Simulation summary

MgZn3SSe3 [P3m1]
functional: DFT (PBEsol)
V/N: 22.4 Å³ per atom

4H-germanium carbide
functional: DFT (r2SCAN)
V/N: 11.9 Å³ per atom

Al4Ga2Sb5As [R3]
functional: hybrid DFT (HSE06)
V/N: 28.0 Å³ per atom

HfNbNi [P4/nmm]
functional: SevenNet-0 (machine-learned potential)
V/N: 16.8 Å³ per atom

PdIn [Pm-3m], -1.6% uniaxial strain along [110]
functional: DFT (PBEsol)
V/N: 17.0 Å³ per atom

CsCuCl2 [P4/nmm]
functional: MACE-MPA-0 (machine-learned potential)
V/N: 28.7 Å³ per atom

AgTa3 [Pm-3n, cubic]
functional: DFT (PBEsol)
V/N: 17.4 Å³ per atom

Al3Co [Cmcm, orthorhombic]
functional: EAM (force field)
V/N: 15.2 Å³ per atom

Fe5Mn3 [R32, rhombohedral]
functional: MEAM (force field)
V/N: 12.2 Å³ per atom

AlSc3N4 [Pm-3m, cubic], at 6 GPa
functional: MACE-MPA-0 (machine-learned potential)
V/N: 10.6 Å³ per atom

VZr3P4 [P3m1, trigonal]
functional: HISS
V/N: 17.0 Å³ per atom

Ba4H4IBr3 [I4mm, tetragonal]
functional: PET-MAD-S 1.6 (machine-learned potential)
V/N: 26.3 Å³ per atom

As2S2Se [R-3m]
functional: rVV10
V/N: 22.2 Å³ per atom

BiAlZnTe [R3m, rhombohedral]
functional: hybrid DFT (HSE06)
V/N: 30.5 Å³ per atom

AuTi2C [R-3m, rhombohedral]
functional: hybrid DFT (HSE06)
V/N: 13.7 Å³ per atom

IrTiGe [F-43m, cubic]
functional: PET-OMAD-S (machine-learned potential)
V/N: 17.1 Å³ per atom

GaAsSSe3 [P1, triclinic]
functional: DFT (LDA)
V/N: 23.9 Å³ per atom

Ga6RhLa [P4/mmm, tetragonal]
functional: optB88-vdW
V/N: 19.6 Å³ per atom

Sn5Al6 [R-3c, rhombohedral]
functional: hybrid DFT (HSE06)
V/N: 25.0 Å³ per atom

GaIr2Sc [Fm-3m, cubic], -2% (110) biaxial strain
functional: DFT (PBEsol)
V/N: 14.4 Å³ per atom

NiSr2Si3 [Pmm2, orthorhombic]
functional: WC
V/N: 21.8 Å³ per atom

Sn2Ag [R-3m, rhombohedral]
functional: MACE-MPA-0 (machine-learned potential)
remark: doubtful
V/N: 26.5 Å³ per atom

MoAl5 [Amm2]
functional: HSE03
V/N: 15.5 Å³ per atom
experiment: MoAl5 (R-3c): volume 15.47 Å³/atom (diffraction)

Al2GaScN4 [Cmmm, orthorhombic], at 8 GPa
functional: PET-OMat-S (machine-learned potential)
V/N: 9.3 Å³ per atom